First-principles data

According to SevenNet-l3i5 (machine-learned potential), GaCuS2 in R-3m, no. 166 ((0001) biaxial strain, ε = -1.5%) has a volume per atom of 15.7 Å³ per atom. As measured, unstrained GaCuS2 (I-42d) has a volume of 18.72 Å³/atom (diffraction).

At the PBEsol level, SnSi5C3Ge3 in Pm shows an a of 6.769 angstrom, a b of 3.171 angstrom, a c lattice constant of 8.462 angstrom, a density of 4.692 g/cm^3, an avg. NN distance r_NN of 2.077 angstrom and a β angle of the conventional unit cell of 91.22 degrees.

According to PBEsol, PdCoSn2 in Pnnm has a density of 9.209 g/cm^3, an avg. NN distance r_NN of 2.608 angstrom, an a of 5.344 angstrom, a b of 6.922 angstrom, a c lattice constant of 3.927 angstrom and a mean distance d_avg of the 10 nearest atoms from the Co site of 2.901 angstrom.

At the GFN1-xTB (tight binding) level, 3C-SiC in F-43m, no. 216 shows an E − E(R3m) of -13.20 meV atom⁻¹.

At the rev-vdW-DF2 level, Ge4S2SeTe in Pm, no. 6 ((001) biaxial strain, ε = +2%) shows an average electron effective mass of 0.26 mₑ.

At the PBE+D3(BJ) level, Re2S3Se in P3m1 shows a volume per atom of 17.4 Å³ per atom.

According to PBEsol, BiTlRb2Cl6 in Fm-3m, no. 225 has a hole effective mass (harmonic mean over directions) of 0.174 mₑ.

At the vdW-DF2 level, Co2RhIr in R-3m, no. 166 (under +2.25% shear between [0001] and [1-100]) shows a magnetic moment per atom of 1.18 μB per atom.

According to PBEsol, CoMnAsCl in P3m1, no. 156 (at 4 GPa) has an electronic density of states near the Fermi level (within about 0.2 eV) of 0.674 states/eV per atom, a mean Fermi speed of 2.339 10⁵ m/s, a spin polarization near the Fermi level of -20.63 % and a maximum atom-resolved spin moment of 2.723 Bohr magnetons.

According to PBEsol, HfTiS2Se2 in C2 has an average electron effective mass of 1.28 mₑ.

At the r2SCAN level, BiScO3 in R3c, no. 161 shows a theoretical energy gap of 3.51 eV.

At the LDA level, wurtzite InP in P63mc shows a theoretical energy gap of 0.66 eV. Experiment gives InP (P63mc) a band gap of 1.42 eV (nanostructure, 300 K, photoluminescence).

According to PBEsol, Al4HgNi in R-3m, no. 166 ((0001) biaxial strain, ε = -2%) has an a of 4.054 angstrom, a c lattice constant of 21.57 angstrom, a density of 5.958 g/cm^3, an avg. NN distance r_NN of 2.427 angstrom, a minimum first-shell coordination distance d_min of Hg of 2.658 angstrom and a maximum first-shell Hg–neighbour separation r_max of 2.879 angstrom.

According to HSE06@PBE, Zn2Sn3O8 in P63mc (-1% biaxial strain in the (0001) plane) has a theoretical energy gap of 3.33 eV.

According to PBEsol, MgZn2O3 in R3 (at 5 GPa) has an a of 5.575 angstrom, a c lattice constant of 15.33 angstrom, a density of 4.904 g/cm^3 and an avg. NN distance r_NN of 1.948 angstrom.

According to PBE, NiCoGeSi in Pm, no. 6 ([100] axis strained uniaxially by -1.6%) has a volume per atom of 12.7 Å³ per atom.